Benchmark for layered perovskite Nd2Ti2O7

Volume: calculated: DFT-HSE06 12.33 Å³/atom; r²SCAN+D4 12.31 Å³/atom; revPBE+D3 12.41 Å³/atom; DFT-PBEsol 12.21 Å³/atom; B3LYP 12.76 Å³/atom; DFT-r2SCAN 12.4 Å³/atom; r²SCANh 12.32 Å³/atom; r²SCAN0 12.2 Å³/atom; PBE0 12.33 Å³/atom; r²SCAN+D3 12.28 Å³/atom; DFT (LDA) 11.86 Å³/atom; HSEsol 12.02 Å³/atom; DFT-PBE 12.71 Å³/atom; PBE+D3 12.41 Å³/atom | expt.: 12.26 Å³/atom (293 K, diffraction); 12.25 Å³/atom (diffraction)
Static dielectric constant: calculated: B3LYP 37.6; DFT-r2SCAN 37.1; revPBE 42.8; revPBE+D3 38.7; BLYP 41.1; DFT-PBEsol 37.4; PBE0 36; DFT (LDA) 34.7; RPBE 43.9; r²SCAN+D4 36.1; HSE06+D3 32.3; DFT-HSE06 35.8; DFT-PBE 41.4; r²SCAN+rVV10 35.4 | expt.: 36 (ceramic, at 9.1 GHz); 36.5 (ceramic, at 9.1 GHz)